r²SCAN+rVV10 predicts that monoclinic CuY2O2Br3 (space group P21/m) has a volume per atom of 22 Å^3/atom.
HSE06 gives rhombohedral Be2ZnN2 (space group R-3m) a volume per atom of 9 Å^3/atom.
r²SCAN predicts that orthorhombic Al2Cu3Nd (space group Cmmm) has a volume per atom of 16 Å^3/atom.
r²SCAN predicts that YTiO3Br (space group C2/m) has a volume per atom of 16 Å^3/atom.
r²SCAN predicts that orthorhombic GaZnIr (space group Pnma) has a volume per atom of 14 Å^3/atom.
r²SCAN predicts that orthorhombic CoGeTe (space group Pbca) has a volume per atom of 18 Å^3/atom.
r²SCAN gives CsLi2H3 (space group Cmcm) a volume per atom of 18 Å^3/atom.
LDA predicts that monoclinic ThBaNaF7 (space group P21/m) has a volume per atom of 14 Å^3/atom.
r²SCAN predicts that ZrIr3B4 (space group P63/m) has a volume per atom of 11 Å^3/atom.
r²SCAN+rVV10 predicts that rhombohedral Ca2TeI2 (space group R-3m) has a volume per atom of 37 Å^3/atom.
rev-vdW-DF2 gives tetragonal PbBiO2I (lead bismuth oxyiodide) (space group I4mm) a volume per atom of 23 Å^3/atom.
r²SCAN predicts that orthorhombic CoLaGe (space group Pnma) has a volume per atom of 20 Å^3/atom. Experimentally, CoLaGe (P4/nmm) has a volume of 20.60 Å³/atom (diffraction).
r²SCAN predicts that hexagonal CuSrSi (space group P63/mmc) has a volume per atom of 23 Å^3/atom.
r²SCAN gives trigonal CaAs2O6 (space group P-31m) a volume per atom of 11 Å^3/atom.
PBE gives BaAl2Ge2 (space group I4/mmm) a volume per atom of 24 Å^3/atom. Measurements on it find a volume of 23.56 Å³/atom (diffraction).
r²SCAN predicts that monoclinic Cu8Rb3S6 (space group C2/m) has a volume per atom of 19 Å^3/atom. Experimentally, it has a volume of 19.62 Å³/atom (diffraction).
r²SCAN gives tetragonal AlInCs2O4 (space group I-4) a volume per atom of 19 Å^3/atom.
r²SCAN+rVV10 gives monoclinic PtPb2Br6 (space group P21/c) a volume per atom of 29 Å^3/atom.
r²SCAN gives monoclinic Be2Y2SiO7 (space group P21) a volume per atom of 11 Å^3/atom. Experiment gives Be2Y2SiO7 (P-421m) a volume of 10.50 Å³/atom (diffraction).
r²SCAN+D4 gives rhombohedral yttrium oxychloride a volume per atom of 19 Å^3/atom. In the lab, YOCl (P4/nmm) shows a volume of 16.75 Å³/atom (diffraction).
r²SCAN gives orthorhombic CdPt2Ca2 (space group Immm) a volume per atom of 22 Å^3/atom.
r²SCAN predicts that YIr3 (space group R-3m) has a volume per atom of 18 Å^3/atom.
r²SCAN gives hexagonal PdBaP (space group P63/mmc) a volume per atom of 24 Å^3/atom.
r²SCAN gives florenskyite (FeTiP) a volume per atom of 12 Å^3/atom.